DFT results

formula  symmetry  case  functional  remark  result  measured
Cu2BiSbS4  P21/m  +2.4% uniaxial strain along [010]  PET-OMat-S+D3(BJ) (machine-learned potential)  -  energy relative to the unstrained cell 2.405 meV/atom; uniaxial stress, positive in tension 1.534 GPa  -
Ti3MoSe8  P-6m2  -  GFN1-xTB (tight binding)  doubtful: it relaxed to a cell whose proportions differ from the given one's by over 8%  density of states within about 0.4 eV of the Fermi level 0.827 states/eV per atom  -
thallium monochloride  Fm-3m  under uniaxial strain of +2.25% in the [001] direction  HSE06@PBE  -  calculated band gap 3.33 eV  unstrained TlCl (Pm-3m): band gap 3.22 eV (indirect)
Mn3Co3S8  R-3m  -  DFT (PBE)  -  lattice constant a 6.724 Å; lattice constant c 16.63 Å; density 4.576 g/cm³; mean distance to the nearest neighbour 2.202 Å; shortest distance from Mn to its first shell of neighbours 2.345 Å; longest distance from Mn to its first shell of neighbours 2.354 Å  -
WMoP2I2  P-6m2  -  rev-vdW-DF2  -  density of states within about 0.2 eV of the Fermi level 0.671 states/eV per atom  -
GeC3O8  C2  -  DFT (r2SCAN)  -  electron effective mass 0.87 m_e  -
YLuO3  R-3c  at the lattice parameters of LaLuO3  DFT (PBEsol)  -  mean distance from the Y site to its 3 nearest neighbours 2.186 Å  -
dilithium sulfide  Pn-3m  -  DFT (PBEsol)  -  hole mass (harmonic mean over directions) 2.438 m_e  -
NaLaNi4Si2  P-6m2  -  DFT-LDA  -  calculated band gap 0.00 eV  -
YGaInN3  P3m1  at the lattice parameters of YScInN3  DFT-LDA  -  calculated band gap 0.93 eV  -
Sb4S2TeSeI4  Pm  -  PBE+D4  -  hole mass (harmonic mean over directions) 1.730 m_e  -
tetragonal strontium titanium trioxide  I4/mcm  -1% (001) biaxial strain  DFT-LDA  -  calculated smallest direct gap 2.023 eV  unstrained SrTiO3 (I4/mcm): band gap 3.2 eV (single crystal, 4.2 K, spectroscopic ellipsometry)
ScIn3N4  P3m1  -  hybrid DFT (HSE06)  -  calculated smallest direct gap 1.593 eV  -
Mo5CrN6  C2/m  -1% (001) biaxial strain  DFT-LDA  -  density of states within about 0.4 eV of the Fermi level 0.549 states/eV per atom  -
WMo3S8  Pmm2  at the lattice parameters of WMo3Se8  DFT-LDA  -  calculated band gap 0.44 eV  -
trimolybdenum phosphide  I-42m  -  DFT (PBEsol)  -  lattice constant a 9.742 Å; lattice constant c 4.801 Å; density 9.296 g/cm³; mean distance to the nearest neighbour 2.453 Å; shortest distance from Mo to its first shell of neighbours 2.423 Å; longest distance from Mo to its first shell of neighbours 3.165 Å  a = 9.791, c = 4.826 Å (tetragonal alpha-V3S type, 300 K, powder XRD), density 9.07 g/cm³ (α-V3S type, 298 K)